DFT results

PdSr3Ba in I4mm by AM05 -> volume 45.8 Å³/atom
GaNbTiHf in P4mm by PET-MAD-S 1.6 (machine-learned potential) -> volume 17.9 Å³/atom
AgErSi in P-62m by SevenNet-l3i5 (machine-learned potential) -> volume 19.8 Å³/atom
InGaP2 in P3m1 by GFN1-xTB (tight binding) -> volume 24.1 Å³/atom
V4RhPt in F-43m, +2.4% biaxial strain in the (001) plane by PET-OMAD-S (machine-learned potential) -> volume 13.4 Å³/atom
GaMo2C MAX phase, -2.4% axial strain in the [0001] direction by DFT (r2SCAN) -> volume 13.2 Å³/atom
CuMoNbTi in Pmmm by vdW-DF2 -> volume 16.7 Å³/atom
NiBaO2 in P3121 by DFT (r2SCAN) -> volume 16.4 Å³/atom; vs observed: NiBaO2 (Cmcm): volume = 15.66 Å³/atom (diffraction)